formula & space group & system & theory & remark & result \\
\hline
ordered Cd$_{0.2}$Zn$_{0.8}$Se & R3m & - & hybrid DFT (HSE06) & or more & m$_{h}$* in the heaviest direction (HSE06) 50 m₀ \\
Cs$_{12}$Ir$_{3}$VF$_{28}$ & Immm & - & DFT (r2SCAN) & - & mean atomic volume 20 Å³ per atom \\
Cu$_{20}$NbO$_{12}$(AsO$_{4}$)$_{7}$ & P1 & - & r2SCAN+U & - & mean atomic volume 12 Å³ per atom \\
Ti3Co4Cu & R-3m & - & DFT (r2SCAN) & 66% if the elements aren't told apart & fractional area of the dominant set of symmetry-equivalent faces on the Wulff polyhedron 37 % \\
MnAu$_{2}$ & I4/mmm & - & DFT (r2SCAN) & - & mean atomic volume 17 Å³ per atom \\
CaSbF$_{5}$ & Cc & - & an estimate of Ce³⁺'s light (PBEsol ΔSCF and a learned potential's force constants, scaled to measurement) & - & estimated E$_{em}$ (Ce³⁺, 5d→4f) 3.90 eV \\
ScNi & Pm$\bar{3}$m & (211) facet, spin-paired calculation & r2SCAN+rVV10 & - & specific surface energy 1.8 J m-2 \\
Ag$_{2}$SnTeS$_{2}$ & Cmc2$_{1}$ & - & r2SCAN+rVV10 & - & net magnetic moment μ 0.0 μB/atom \\
Ca$_{12}$V$_{7}$WO$_{32}$ & P1 & - & DFT (r2SCAN) & - & calculated band gap E$_{g}$ 0.3 eV \\
ordered Pd$_{3}$Cd$_{0.5}$Zn$_{1.5}$ & P2$_{1}$/m & - & DFT (r2SCAN) & - & modulus of rigidity (G) 51 GPa; Young's modulus E 137 GPa \\
MnWO4 & P2/c & - & r2SCAN+U+rVV10 & - & modulus of rigidity (G) 58 GPa; Young's modulus E 153 GPa \\
Rb$_{6}$PdSi$_{2}$ & R$\bar{3}$m & - & DFT (r2SCAN) & - & net magnetic moment μ 0.0 μB/atom \\
CaCuIn$_{3}$ & Pmma & - & r2SCAN+rVV10 & - & formation energy per atom -0.4 eV atom⁻¹ \\
Rh$_{3}$Si$_{7}$ & Im$\bar{3}$m & - & DFT (r2SCAN) & - & formation energy per atom -0.4 eV atom⁻¹ \\
NaNi$_{3}$O$_{4}$ & P$\bar{1}$ & - & DFT (r2SCAN) & the magnetic order is undecided & net magnetic moment μ 0.1 μB/atom \\
CdInPS & R3m & - & G0W0 from r2SCAN (with r2SCAN's spin-orbit coupling added) & - & calculated offset of the smallest direct gap above the band gap in G0W0 with SOC 0.00 eV \\